First-principles data

compound  symmetry  case  theory  volume [Å³/atom]  experimental value
HfPtGe  Pnma  +0.5% biaxial strain in the (010) plane  MACE-MPA-0 (machine-learned potential)  17.1  -
half-Heusler NiMnSb  F-43m  -  PET-OMat-S (machine-learned potential)  17.2  volume = 17.35 Å³/atom (diffraction)
CdIn5Zn2  I4/mmm  -  r2SCAN meta-GGA  22.8  -
Fe2Cu3Ge  P63/mmc  -  DFT (PBEsol)  12.2  -
InAl3P4  Amm2  -1% biaxial strain in the (100) plane  OFR2  21.3  -
ZnCd3SeTe3  R3m  -  r2SCAN meta-GGA  32.0  -
ordered Zr0.5Ti0.5S2  P2/m  -3% biaxial strain in the (100) plane  r2SCAN+D3(BJ)  19.9  -
MgNi2Si2  Cmcm  -  MACE-MPA-0 (machine-learned potential)  14.3  -